We ran Boltzmann equation in PET-MAD, on a structure that the potential relaxed and DFT didn't on YPO4 (I41/amd) (temperature: 300, grain: 20) and found that its mean lattice thermal conductivity at 300 K by the Boltzmann equation in a learned potential is 16.61 W/(m K), its lattice thermal conductivity in its best direction at 300 K by the Boltzmann equation in a learned potential is 24.36 W/(m K), its lattice thermal conductivity in its worst direction at 300 K by the Boltzmann equation in a learned potential is 12.74 W/(m K), its ratio of the best direction's lattice thermal conductivity to the worst's at 300 K by the Boltzmann equation in a learned potential is 1.91, its mean lattice thermal conductivity with one isotope of each element at 300 K by the Boltzmann equation in a learned potential is 16.65 W/(m K) and its mean width of the phonons, as a share of their frequency, at 300 K by the Boltzmann equation in a learned potential is 1.0 %. In the lab, it shows a thermal conductivity of 12.02 W/(m K) (polycrystal, 98% dense, 293 K, from thermal diffusivity and specific heat).
When Ce2RuN3 (Immm) is calculated with DFT (r2SCAN), the resistivity at 300 K is 20 μΩ cm.
We ran DFT (r2SCAN) on AcH₃Rh (Pm3̄m, no. 221) and found that its density is 9.43 g/cm³, its energy above competing phases is 79 meV/atom, its cohesive energy is 3.77 eV/atom and its states at Fermi level is 0.25 per eV per atom.
We ran an optimally tuned hybrid (PBE-based, with a spin-orbit correction) on AgNaO₆Ta₂ (R3, no. 146) and found that its calculated excess of the least direct gap over the band gap, by the optimally tuned hybrid is 0.10 eV.